FeSn [C2/m]
functional: r²SCAN
calculated VBM–CBM gap: 0.0 eV
measured: FeSn (P6/mmm): band gap 0 eV (metallic, no gap)